r2SCAN+rVV10 gives the (100) surface of monoclinic SnZnAg$_2$Se$_2$S$_2$ [C2, No. 5] a surface energy of 0.61 J/m2.

HSE gives K2PbF4 [Pbam] a calculated band gap of 5.10 eV.

r²SCAN gives orthorhombic RuLaSi$_2$ [Cmcm, No. 63] (spin-unpolarized) a density of 6.33 g/cm³, a cohesive energy of 5.64 eV/atom and a states at Fermi level of 0.683 per eV per atom.

r²SCAN predicts that cassiterite (SnO$_2$) has a shear modulus of 99 GPa and a Young's modulus of 256 GPa. As measured, it has a shear modulus of 101.8 GPa (single crystal, average of measured elastic constants) and a Young's modulus of 263 GPa (298 K).